Calculated properties

| crystal | symmetry | case | method | remark | result | experimental value |
|---|---|---|---|---|---|---|
| WC-type MoN | P-6m2 | - | PET-OMAD-S (machine-learned potential) | doubtful: it includes the strain energy of another functional's geometry | energy relative to the NiAs-type phase 90.36 meV atom⁻¹ | - |
| HInO2 | Pmn21 | -3.6% biaxial strain in the (001) plane, other dimensions held | r2SCAN+D4 | - | calculated band gap E_g 3.05 eV | HInO2 (Pmn21): optical gap 3.7 eV (at an unstated temperature, by diffuse reflectance, on a powder) |
| PtZn | P4/mmm | on the lattice of NiZn | PET-OMAD-S (machine-learned potential) | - | incompressibility 503 GPa | - |
| Ba2Cr2MnO8 | C2/m | - | DFT-r2SCAN | - | calculated gap between occupied and unoccupied bands at the sampled k-points (may overestimate the band gap, reported as 0 below 0.1 eV) 0.00 eV | - |
| Sr2Pt5Zn5 | Amm2 | - | DFT-PBEsol | - | volume 17.9 Å³ per atom | - |
| CuSbSe2 | Immm | - | PBE+D3(BJ) | - | formation energy from the elements 0.11 eV/atom | CuSbSe2 (Pnma): formation enthalpy -98.4 kJ/mol, or -0.255 eV per atom (at 298 K, by electromotive force measurements) |
| Mg3GeO4 | Cm | - | DFT (LDA) | - | m_e* 0.42 mₑ | - |
| BiSb3Se3Te3 | R3m | -0.8% uniaxial strain along [100] | PBE+D3 | doubtful: the gap is so narrow that the bands may be inverted | m_e* 0.10 mₑ | - |
| Ag3Pd3Sn2 | Pm | - | DFT (LDA) | - | density of states within about 0.2 eV of the Fermi energy 0.341 states/eV per atom | - |
| Co3NiSi4 | R3 | - | DFT-PBEsol | - | density of states within about 0.2 eV of the Fermi energy 0.393 states/eV per atom | - |
| FeNiCdZn | Pmm2 | +2.4% biaxial strain in the (001) plane, other dimensions held | DFT-PBE | - | mean NN distance 2.654 Å; shortest bond length from Ni to its first coordination sphere 2.567 Å; distance from nickel to the furthest atom in its first coordination sphere 2.988 Å | - |
| AlGa2P2As | Imm2 | - | DFT-PBE | - | volume 21.7 Å³ per atom | - |
| Ag6GeCrS8 | Pm | - | DFT-PBEsol | - | formation energy from the elements -0.23 eV/atom | - |
| CsCdN3O6 | R3 | - | DFT-PBEsol | without LO-TO splitting | highest optical phonon frequency at Γ 1384 1/cm | - |
| ferroelectric LiNbO3 | R3c | at 3 GPa | DFT-PBEsol | without LO-TO splitting | highest optical phonon frequency at Γ 886 1/cm | LiNbO3 (R-3) at ambient pressure: highest zone-centre phonon 738 cm⁻¹ (powder, Raman scattering) |
| PbSiCSn | P3m1 | at 8 GPa | DFT (LDA) | - | volume 17.5 Å³ per atom | - |